Computed values

| formula | space group | system | theory | result | lab value |
|---|---|---|---|---|---|
| AgMoO2(AsO4) | P212121 | - | Slack's formula on r²SCAN's elastic constants | κ_lat at 300 K from Slack's equation 1.0 W/m-K | - |
| rhombohedral ZnCs₄P₂ | R3̄m, No. 166 | - | r²SCAN+U | theoretical density 3.62 g/cm3; formation energy with respect to competing phases -119 meV/atom | - |
| tetragonal ThOTe | P4/nmm, No. 129 | - | r²SCAN+rVV10 | computed smallest direct band-gap energy Eg,dir 0.59 eV | optical gap = 1.45 eV (at an unstated temperature, by optical absorption, on a single crystal) |
| rhombohedral NbInNi₂O₆ | R3, No. 146 | - | r²SCAN+U | theoretical density 6.31 g/cm3; formation energy with respect to competing phases 43 meV/atom | - |
| Ruddlesden-Popper RuBa₂O₄ | - | - | vdW-DF-cx | volume 15 Å^3/atom | - |
| zircon VDyO₄ | - | - | r²SCAN+rVV10 | K0 151 GPa | bulk modulus = 140 GPa (from the elastic constants) |
| orthorhombic GaNdO₃(100) surface | Pnma, No. 62 | - | r²SCAN | E_surf 1.4 J/m2 | - |
| monoclinic Ir₂Y₂Si | C2/c, No. 15 | - | r²SCAN | volume 20 Å^3/atom | - |
| tetragonal Pd₄TiSc₃(110) surface | P4/mmm, No. 123 | - | r²SCAN | electron work function 3.6 eV | - |
| orthorhombic Sn₇Ni₂Ca₃(110) surface | Cmmm, No. 65 | no spin | r²SCAN+rVV10 | E_surf 0.8 J/m2 | - |
| orthorhombic Ru₂YCP | Cmcm, No. 63 | - | r²SCAN | theoretical density 7.62 g/cm3; formation energy with respect to competing phases -32 meV/atom; cohesive energy 6.33 eV per atom; electronic density of states at the Fermi level N(EF) 0.31 per eV per atom | - |
| monoclinic Sc₃YO₆(301̄) surface | P2₁/m, No. 11 | - | r²SCAN+rVV10 | IP 6.2 eV | - |
| triclinic Au₂GeF₈(011̄) surface | P1̄, No. 2 | - | r²SCAN+rVV10 | E_surf 0.2 J/m2 | - |
| tetragonal BaCu₄TiO₁₇P₄ | P42₁2, No. 90 | - | r²SCAN+U | magnetic moment 0.0 μ_B/atom | - |
| orthorhombic GaZnAgSe₃ | C222₁, No. 20 | window: 150 450 | HSE06 | position of the strongest Raman peak between 150 and 450 cm⁻¹ (HSE06) 182 cm-1; Raman scattering efficiency of the strongest peak in the 150–450 cm⁻¹ range (HSE06) 774.4 10⁻⁹ per cm and steradian; sum of HSE06 scattering efficiencies of all Raman peaks from 150 to 450 cm⁻¹ excluding longitudinal optical phonons 1845.9 10⁻⁹ per cm and steradian; integrated intensity of the strongest Raman peak between 150 and 450 cm⁻¹ relative to the whole spectrum (HSE06) 33 %; highest zone-centre vibrational wavenumber from HSE06, excluding the LO shift 254 cm-1 | - |
| rhombohedral InNaSe₂ | R3̄m, No. 166 | - | strained cells' levels (r²SCAN, without spin-orbit coupling) | electron deformation potential 1.4 eV | - |
| Sc4SbTe4 | C2/m | elements: Sb and Te | r²SCAN+rVV10 | energy cost of the most favourable interchange of one antimony atom and one tellurium atom 0.41 eV | - |
| monoclinic Sn₂Cd₂SbP₃ | C2, No. 5 | - | TASK | computed offset of the lowest direct gap above the band gap from the TASK meta-GGA 0.00 eV | - |
| rhombohedral Tl₄Ca₃ | R3̄, No. 148 | - | r²SCAN | modulus of rigidity (G) 16 GPa; Young modulus 41 GPa | - |
| Bi2TeS2 | R3m | (01-18) surface | r²SCAN+rVV10 | E_surf 0.4 J/m2 | - |
| tetragonal RhFe₃(101) surface | P4/mmm, No. 123 | - | r²SCAN | E_surf 2.5 J/m2 | - |
| orthorhombic Fe₆MnSi | Cmmm, No. 65 | - | r²SCAN | formation energy from the elements -0.1 eV per atom | - |
| rhombohedral NaOCN | R3m, No. 160 | - | HSE06+D3 | volume 14 Å^3/atom | volume = 13.93 Å³/atom (diffraction) |
| Zn2SnSiP4 | I-4 | temperature: 300, mass of: Si, mass: 72.6 | Boltzmann equation in the hybrid HSE06, with Si's mass set to 72.6 | average κL at 300 K (HSE06 BTE, one element's mass modified) 32.57 W/m-K; lattice thermal conductivity along the most conductive direction at 300 K from the Boltzmann transport equation (HSE06, atomic mass of one element changed) 33.02 W/m-K; smallest principal value of the HSE06 BTE lattice thermal conductivity tensor at 300 K with the mass of one element artificially altered 31.68 W/m-K; lattice thermal conductivity anisotropy ratio κ_max/κ_min at 300 K (BTE, HSE06, one element's mass changed) 1.04; directionally averaged lattice thermal conductivity of the isotopically pure crystal at 300 K from the Boltzmann transport equation using HSE06, with an altered atomic mass for one element 34.69 W/m-K; average phonon linewidth-to-frequency ratio at 300 K from the HSE06 Boltzmann transport equation with the mass of one element altered 0.80 % | - |
| orthorhombic ordered Sn₀.₂₅Si₀.₇₅O₂ | Immm, No. 71 | - | r²SCAN | volume 9 Å^3/atom | - |
| monoclinic GaLaTe₂ | P2₁/m, No. 11 | temperature: 300 | PBEsol | largest principal value of the PBEsol BTE lattice thermal conductivity tensor at 300 K 1.63 W/m-K; PBEsol-BTE mean phonon thermal conductivity at 300 K neglecting phonon-isotope scattering 1.55 W/m-K; relative contribution of four-phonon processes to the scattering of heat-carrying modes at 300 K, from the Boltzmann transport equation with the PBEsol functional 15.3 %; phonon mean free path at 50% cumulative lattice thermal conductivity at 300 K (BTE, PBEsol) 39.7 nm; κL along a at 300 K (PBEsol, phonon BTE) 1.63 W/m-K; b-axis lattice thermal conductivity κ_lat at 300 K (PBEsol, phonon BTE) 1.47 W/m-K | - |
| V4GaC3 | P63/mmc | - | anisotropic Eliashberg theory in r²SCAN | anisotropic Migdal–Eliashberg critical temperature Tc (r²SCAN, SOC-corrected where applicable) 0.0 K | - |
| tetragonal MgGeAs₂ | I4̄2d, No. 122 | - | a model fitted to full electron-phonon transport (PBEsol, on bands fitted to HSE06's, with spin-orbit coupling) | optimised power factor S²σ for hole doping (directional mean, model calibrated on full matrix elements) 13 μW/(cm K²) | - |
| tetragonal Ag₉K₃Sb₄S₁₂(100) surface | I4̄, No. 82 | - | r²SCAN | E_surf 0.5 J/m2 | - |
| 2H-SnS2 | P-3m1 | - | full matrix elements in PBEsol, on HSE06's bands | hole mobility calculated with full matrix elements 18 cm²/Vs | - |
| triclinic MnH₆C₂P₂O₆ | P1̄, No. 2 | - | r²SCAN | formation energy from the elements -1.3 eV per atom | - |
| hexagonal Ti₃AlN₂ | P6₃/mmc, No. 194 | - | r²SCAN with the coupling to phonons | γ (r2SCAN, with SOC correction if any) 10.32 mJ/(mol K²) | - |